Q: What does PBEsol give for the (110) surface of B1 sodium chloride (9.9 Å slab)?
A: The nearest-neighbor distance averaged over all atoms is 2.739 Å, the extent of the slab's atomic coordinates along the surface normal is 7.927 Å and the shortest interatomic distance is 2.693 Å.

Q: What does PW91 give for the (110) surface of chalcopyrite AgGaS2 (I-42d) (8.2 Å film)?
A: The ionization potential is 6.00 eV.

In experiments on BP (F-43m), the volume is 11.68 Å³/atom (diffraction).
Q: What does AM05 give for zincblende boron phosphide?
A: The cell volume per atom is 11.6 Å^3/atom.

Task: estimate the HSE06@PBE result for zirconium germanate (Cmmm).
Answer: calculated band gap 3.08 eV

Task: estimate the RPBE+D3 result for a neutral Be vacancy (V_{Be}) in beta-beryllium oxide (32-atom simulation cell, Be-rich chemical potentials) (remark: doubtful: it includes the strain energy of another functional's geometry).
Answer: defect formation energy 8.69 eV

Q: What does PBEsol give for a neutral Ti vacancy (V_{Ti}) (next to 4 C and 2 N) in Ti₂CN (P-1) (32-atom host supercell)?
A: The average outward displacement of the defect's nearest neighbors is 0.068 Å and the maximum displacement of a host atom from its unrelaxed position is 0.098 Å.

Task: estimate the PBEsol result for Li₈SeS₃ (Pm-3m).
Answer: cell volume per atom 15.7 Å^3/atom

Q: What does r2SCAN give for the (0001) surface of hcp lutetium (21.9 Å slab)?
A: The near-Fermi-level density of states (DOS, window half-width ≈ 0.2 eV) is 1.976 states/eV per atom.

Q: What does PBE give for barium orthostannate (Pbam)?
A: The mean high-frequency relative permittivity is 4.359 and the isotropically averaged refractive index n(λ → ∞) is 2.088.

Task: estimate the HSE03 result for a neutral Nb vacancy in NaLiTaNbO6 (R3) (40-atom cell).
Answer: calculated largest gap near EF 1.679 eV, calculated occupied-unoccupied gap 0.719 eV, total spin moment ms of the cell 5 Bohr magnetons and maximum site-projected spin moment 0.666 Bohr magnetons

Task: estimate the PBE+D3(BJ) result for neutral Se on the S site (Se_{S}) (site 1 of 3) in Nb₂S₃Se (P3m1) (24-atom host supercell).
Answer: average outward displacement of the defect's nearest neighbors 0.070 Å and maximum displacement of a host atom from its unrelaxed position 0.072 Å

Task: estimate the SCAN result for the (111) surface of antifluorite magnesium germanide (Fm-3m) (18.4 Å slab) (remark: doubtful: it includes the strain energy of another functional's geometry).
Answer: surface energy γ 0.66 J/m²